Simulation summary

With HSE, we obtain for In4Co4BiSb3 [P-43m] (+2% uniaxial strain along [110]) a volume of 19.5 Å³/atom.
Calculations on InAl6Sb3As4 [C2/m, no. 12] (at 8 GPa) with GGA-PBEsol yield a volume of 19.0 Å³/atom.
Calculations on intermetallic Ti2CuPd5 [I4/mmm, no. 139] with HSE yield a volume of 14.7 Å³/atom.
With DFT-LDA, we obtain for intermetallic TaAgCu4 [F-43m, no. 216] a volume of 12.6 Å³/atom.
Calculations on MgCdSSe [Pmm2] with GGA-PBEsol yield a volume of 25.3 Å³/atom.
With GGA-PBEsol, we obtain for intermetallic Hf4Co [I4/m, no. 87] (at 6 GPa) a volume of 18.0 Å³/atom.
Calculations on FeAl3 [P42/mnm] with MACE-MPA-0 (machine-learned potential) yield a volume of 15.4 Å³/atom.
Calculations on tantalum niobium antimonide (TaNb2Sb3) [Imm2, no. 44] (at 3 GPa) with r²SCAN yield a volume of 20.8 Å³/atom.
With HSE12s+SOC, we obtain for InAl3N3As [R3m, no. 160] (+1.5% biaxial strain in the (0001) plane) a volume of 14.4 Å³/atom.
Calculations on barium copper phosphide (BaCu4P2) [Cmmm, no. 65] with r²SCAN yield a volume of 17.3 Å³/atom.
When KCO3 (P21/c) is measured, the volume is 15.44 Å³/atom (diffraction). Calculations on KCO3 [R-3c, no. 167] with r²SCAN yield a volume of 17.4 Å³/atom.
With HSEsol+SOC, we obtain for BaAsF [Cmcm, no. 63] (+1% biaxial strain in the (001) plane) a volume of 23.8 Å³/atom.
Calculations on intermetallic Nb2RuMo [Pmmm, no. 47] with DFT-LDA yield a volume of 15.4 Å³/atom.
Calculations on Na2AgAsTe4 [I-4, no. 82] with HSE yield a volume of 33.2 Å³/atom.
With TM, we obtain for tungsten phosphide (W3P) [Pm-3n, no. 223] a volume of 14.6 Å³/atom.
Calculations on sodium lithium mercury iodide (NaLiHg2I6) [Cm, no. 8] with GGA-PBEsol yield a volume of 36.7 Å³/atom.